Co$_3$Al$_2$Si$_2$ (space group #65) was studied in r²SCAN, where its bulk modulus B equals 193 GPa.
sodium tetrathioantimonate (space group #121) was studied in r²SCAN, where its enthalpy of formation equals -0.9 eV atom⁻¹.
Ni$_2$TiAl (space group #225) was studied in PBE, where its bulk modulus B equals 165 GPa.
CsCoFeO$_4$ (space group #159) was studied in r2SCAN+U, where its net magnetic moment μ equals 0.0 Bohr magnetons per atom.
Within r²SCAN, LaY$_4$N$_5$ (space group #12) is found to have an enthalpy of formation of -1.8 eV atom⁻¹.
Within r²SCAN, TaSiO$_4$ (space group #141) is found to have an enthalpy of formation of -2.8 eV atom⁻¹.
Within r²SCAN, Hf$_4$Mn$_5$Fe$_3$ (space group #38) is found to have a V/N of 15 Å³ per atom.
Within r²SCAN, Fe$_3$P$_4$Se$_2$ (space group #14) is found to have an enthalpy of formation of -0.4 eV atom⁻¹.
Within r²SCAN, hexagonal FeInO3 (space group P63/mmc) is found to have a maximum local magnetic moment of 3.68 μB, a magnetization of 0.00 T and a lowest energy among non-FM spin configurations, referenced to FM of -272 meV per magnetic atom.
SrMnP$_2$ (space group #11) was studied in r²SCAN, where its net magnetic moment μ equals 0.0 Bohr magnetons per atom.
TiCoH$_6$ (space group #166) was studied in r²SCAN, where its maximum local magnetic moment equals 0.50 μB, its magnetization equals 0.25 T, its unsigned degree of spin polarisation at E$_F$ equals 100 % and its lowest energy among non-FM spin configurations, referenced to FM equals 23 meV per magnetic atom.
Sc$_2$Rh$_5$AlB$_2$ (space group #127) was studied in r²SCAN, where its V/N equals 13 Å³ per atom.
Within r²SCAN, PbCu$_2$F$_6$ (space group #5) is found to have a current spin polarization along the optimal direction of 0.0 %, a largest altermagnetic splitting between spin-up and spin-down bands of 0.00 eV, a mean altermagnetic spin-splitting energy ⟨ΔE⟩ of 0.000 eV and an E(lowest non-altermagnetic order) − E(lowest altermagnetic order) of -24.2 meV per magnetic atom.
Within r2SCANh, MgTlBi (space group Pnma) is found to have a calculated E$_g$ (direct) of 0.49 eV and a calculated density of 8.11 g/cm^3.
ThCr$_2$Si$_2$ (space group #139) was studied in PBE, where its net magnetic moment μ equals 0.0 Bohr magnetons per atom.
cobalt metaborate (space group #44) was studied in r²SCAN, where its V/N equals 8 Å³ per atom.
Within r²SCAN, ordered SnPSe$_{0.5}$S$_{2.5}$ (space group #7) is found to have a net magnetic moment μ of 0.0 Bohr magnetons per atom.
Within r2SCAN+U+rVV10, MnFeBr$_4$ (space group #18) is found to have a net magnetic moment μ of 0.0 Bohr magnetons per atom.
HfTiN2Cl2 (space group P2/c) was studied in r2SCAN+rVV10, where its calculated density equals 5.02 g/cm^3, its ΔE vs. competing phases equals 24 meV/atom and its atomization energy per atom equals 5.98 eV atom⁻¹.
CaAuGa (space group #62) was studied in r²SCAN, where its modulus of elasticity in shear equals 30 GPa and its E equals 78 GPa.
Within r²SCAN, CdHfO3 (space group R32) is found to have a V/N of 13 Å³ per atom.
Within HSE06, Tl$_3$SeF (space group #63) is found to have a calculated E$_g$ (direct) of 1.43 eV.
ScBr$_2$F (space group #71) was studied in HSE06, where its calculated energy gap equals 3.9 eV.
zirconium nitride fluoride (space group #164) was studied in r2SCAN+rVV10, where its calculated density equals 4.73 g/cm^3, its ΔE vs. competing phases equals 146 meV/atom and its atomization energy per atom equals 6.63 eV atom⁻¹.
Within r²SCAN, Y$_2$Ir$_3$Ge$_5$ (space group #72) is found to have a calculated energy gap of 0.0 eV. In experiments on it, the band gap is 0 eV (a metal, no gap).
Within r²SCAN, LiWS$_2$ (space group #216) is found to have a V/N of 15 Å³ per atom.
Within r2SCAN+rVV10, HPOF$_2$ (space group #62) is found to have a V/N of 12 Å³ per atom.
Within r²SCAN, Ti$_3$Cr$_3$SbAs$_2$ (space group #189) is found to have a calculated density of 6.47 g/cm^3, a ΔE vs. competing phases of 150 meV/atom, an atomization energy per atom of 4.11 eV atom⁻¹ and a N(E$_F$) of 0.49 per eV per atom.
ZrOs$_2$ (space group #194) was studied in r²SCAN, where its V/N equals 17 Å³ per atom. Measurements on it find a volume of 16.57 Å³/atom (diffraction).
Ca$_3$Ni$_5$Ga (space group #24) was studied in r²SCAN, where its net magnetic moment μ equals 0.0 Bohr magnetons per atom.
Within r²SCAN, TlP6Cl (space group Cc) is found to have an enthalpy of formation of -0.3 eV atom⁻¹.
Li$_2$(N$_3$)Cl (space group #31) was studied in PBE, where its modulus of elasticity in shear equals 5.9 GPa and its E equals 16 GPa.